TaWSi (Pnma) | the RPA on formation and cohesion (on r²SCAN's orbitals) | E_coh (RPA): 7.32 eV/atom | formation energy in the random phase approximation: -0.331 eV/atom
β-Li₃O₄P | the RPA on formation and cohesion (on r²SCAN's orbitals) | E_coh (RPA): 4.80 eV/atom | formation energy in the random phase approximation: -2.61 eV/atom; vs measured: formation enthalpy -2096 kJ/mol (powder, 298.15 K, evaluated thermochemical data)
inverse Heusler CoFe₂Si (F-43m) | the RPA on formation and cohesion (on r²SCAN's orbitals) | E_coh (RPA): 4.57 eV/atom
AsSe₂Te (P1) | the RPA on formation and cohesion (on r²SCAN's orbitals) | E_coh (RPA): 2.47 eV/atom
BaO₆Ru₂ (P-31m) | the RPA on formation and cohesion (on r²SCAN's orbitals) | E_coh (RPA): 4.77 eV/atom | formation energy in the random phase approximation: -1.48 eV/atom
IrO₄Sr₂ (I4/mmm) | the RPA on formation and cohesion (on r²SCAN's orbitals) | E_coh (RPA): 5.00 eV/atom | formation energy in the random phase approximation: -2.124 eV/atom
FeSi (Pm-3m) | the RPA on formation and cohesion (on r²SCAN's orbitals) | E_coh (RPA): 4.62 eV/atom | formation energy in the random phase approximation: -0.277 eV/atom; vs measured: FeSi (P213): formation enthalpy -78.5 kJ/mol (at 298 K, by metal solution calorimetry)
Au8Cd (I4/mmm) | the RPA on formation and cohesion (on r²SCAN's orbitals) | E_coh (RPA): 3.10 eV/atom | formation energy in the random phase approximation: -0.07 eV/atom
CsCl-type CoFe | the RPA on formation and cohesion (on r²SCAN's orbitals) | E_coh (RPA): 4.34 eV/atom
Zn3WN4 (Pmn21) | the RPA on formation and cohesion (on r²SCAN's orbitals) | E_coh (RPA): 4.16 eV/atom | formation energy in the random phase approximation: -0.31 eV/atom
AlAs₂LiO₇ (C2) | the RPA on formation and cohesion (on r²SCAN's orbitals) | E_coh (RPA): 4.59 eV/atom | formation energy in the random phase approximation: -2.09 eV/atom
MgCr2S4 (Fd-3m) | the RPA on formation and cohesion (on r²SCAN's orbitals) | E_coh (RPA): 3.97 eV/atom | formation energy in the random phase approximation: -1.18 eV/atom
BaAl2O4 (P6322) | the RPA on formation and cohesion (on r²SCAN's orbitals) | E_coh (RPA): 5.97 eV/atom | formation energy in the random phase approximation: -3.39 eV/atom; vs measured: BaAl2O4 (P63): formation enthalpy -557.88 kcal/mol (298 K)
zinc-blende BP (F-43m) | the RPA on formation and cohesion (on r²SCAN's orbitals) | E_coh (RPA): 4.98 eV/atom | formation energy in the random phase approximation: -0.52 eV/atom; vs measured: cohesive energy 984 kJ/mol, or 5.1 eV per atom (heats of formation), formation enthalpy -115 kJ/mol, or -0.598 eV per atom (give or take 0.024, from β-rhombohedral boron and white phosphorus, at 298 K, by fluorine combustion calorimetry)
Be₈Ru₃Ti (P3m1) | the RPA on formation and cohesion (on r²SCAN's orbitals) | E_coh (RPA): 4.58 eV/atom
Bi₄PbTe₇ (P-3m1) | the RPA on formation and cohesion (on r²SCAN's orbitals) | E_coh (RPA): 2.66 eV/atom | formation energy in the random phase approximation: -0.276 eV/atom; vs measured: formation enthalpy -253 kJ/mol (298 K)
Ag₈Se (I4/mmm) | the RPA on formation and cohesion (on r²SCAN's orbitals) | E_coh (RPA): 2.70 eV/atom | formation energy in the random phase approximation: 0.00 eV/atom
AuLiS (Fddd) | the RPA on formation and cohesion (on r²SCAN's orbitals) | E_coh (RPA): 3.27 eV/atom | formation energy in the random phase approximation: -0.785 eV/atom
scheelite-type BiF₄Li | the RPA on formation and cohesion (on r²SCAN's orbitals) | E_coh (RPA): 3.85 eV/atom | formation energy in the random phase approximation: -2.705 eV/atom
Ta2MoOs (Fm-3m) | the RPA on formation and cohesion (on r²SCAN's orbitals) | E_coh (RPA): 8.20 eV/atom | formation energy in the random phase approximation: -0.407 eV/atom
C₂GeTi₃ (P6₃/mmc) | the RPA on formation and cohesion (on r²SCAN's orbitals) | E_coh (RPA): 6.20 eV/atom
C₄Ti₃W (R-3m) | the RPA on formation and cohesion (on r²SCAN's orbitals) | E_coh (RPA): 7.05 eV/atom
cubic BaF₂ | the RPA on formation and cohesion (on r²SCAN's orbitals) | E_coh (RPA): 5.21 eV/atom | formation energy in the random phase approximation: -4.126 eV/atom; vs measured: cohesive energy 1533 kJ/mol (atomization energy of the solid, per formula unit), formation enthalpy -1207.1 kJ/mol (298 K)
NbPS (Immm) | the RPA on formation and cohesion (on r²SCAN's orbitals) | E_coh (RPA): 5.28 eV/atom | formation energy in the random phase approximation: -0.94 eV/atom